{"compound": "Ti5Al3N8", "space_group": "C2/m", "method": "r2SCAN", "calculated density [g/cm3]": 4.931, "average nearest-neighbor distance [Å]": 2.047, "a-axis lattice constant [Å]": 10.30, "lattice constant b [Å]": 5.868, "cell parameter along the c axis [Å]": 5.100, "angle between the a and c axes of the conventional cell [°]": 109.2}
{"compound": "VTa2C3", "space_group": "P-3m1", "method": "r2SCAN", "calculated density [g/cm3]": 11.87, "average nearest-neighbor distance [Å]": 2.175, "a-axis lattice constant [Å]": 3.103, "cell parameter along the c axis [Å]": 15.06, "average nearest-neighbor distance at the 6-coordinate V site [Å]": 2.142}
{"compound": "Hf3VN4", "space_group": "Pm-3m", "method": "PBEsol", "remark": "doubtful", "calculated density [g/cm3]": 12.40, "average nearest-neighbor distance [Å]": 2.207, "a-axis lattice constant [Å]": 4.415, "average nearest-neighbor distance at the 6-coordinate V site [Å]": 2.207}
{"compound": "LiNbO3", "space_group": "C2/m", "system": "at 12 GPa", "method": "PBEsol", "calculated density [g/cm3]": 4.771, "average nearest-neighbor distance [Å]": 1.953, "minimum nearest-neighbour distance for Nb [Å]": 1.936, "lab value": "LiNbO3 (R3c) at ambient pressure: density 4.64 g/cm³ (298 K)"}
{"compound": "NaCl-type LuS", "method": "PBE", "calculated density [g/cm3]": 8.774, "average nearest-neighbor distance [Å]": 2.696, "a-axis lattice constant [Å]": 5.391, "average nearest-neighbor distance at the 6-coordinate Lu site [Å]": 2.696, "lab value": "a = 5.32 Å (diffraction)"}
{"compound": "GaAlAs2", "space_group": "P3m1", "system": "P3m1 order with 17% unlike pairs", "method": "PBEsol", "calculated density [g/cm3]": 4.452, "average nearest-neighbor distance [Å]": 2.460, "a-axis lattice constant [Å]": 4.010, "cell parameter along the c axis [Å]": 19.81}
{"compound": "half-Heusler TiPtGe", "space_group": "F-43m", "system": "+0.8% biaxial strain in the (001) plane", "method": "PBEsol", "calculated density [g/cm3]": 10.05, "average nearest-neighbor distance [Å]": 2.568, "shortest Pt–X distance (X in the first shell) [Å]": 2.568, "d_max from Pt to its first coordination shell [Å]": 2.568, "out-of-plane strain ε⊥ for the (001) orientation [%]": -0.978}
{"compound": "pyrite-type PtP2", "method": "PBEsol", "calculated density [g/cm3]": 9.248, "average nearest-neighbor distance [Å]": 2.254, "a-axis lattice constant [Å]": 5.694, "average nearest-neighbor distance at the 4-coordinate P site [Å]": 2.338, "lab value": "density 9.01 g/cm³, a = 5.69 Å (C2 (pyrite type), diffraction)"}
{"compound": "Ca2PbMnO6", "space_group": "I4/m", "method": "PBEsol", "calculated density [g/cm3]": 6.079, "average nearest-neighbor distance [Å]": 2.021, "a-axis lattice constant [Å]": 5.445, "cell parameter along the c axis [Å]": 8.076, "average nearest-neighbor distance at the 6-coordinate Mn site [Å]": 1.890}
{"compound": "MgSiSb2", "space_group": "P4/mmm", "method": "PBEsol", "calculated density [g/cm3]": 5.575, "average nearest-neighbor distance at the 8-coordinate Mg site [Å]": 3.120}
{"compound": "rocksalt InP", "method": "PBE", "calculated density [g/cm3]": 5.697, "average nearest-neighbor distance [Å]": 2.770, "a-axis lattice constant [Å]": 5.539, "average nearest-neighbor distance at the 6-coordinate P site [Å]": 2.770, "lab value": "InP (F-43m): density 4.78 g/cm³ (single crystal, 298 K)"}
{"compound": "Sc2PI3", "space_group": "P4/mmm", "method": "PBE", "calculated density [g/cm3]": 4.576, "average nearest-neighbor distance [Å]": 2.834, "a-axis lattice constant [Å]": 5.621, "cell parameter along the c axis [Å]": 5.762, "mean distance between the I site and its first-shell neighbors [Å]": 2.846}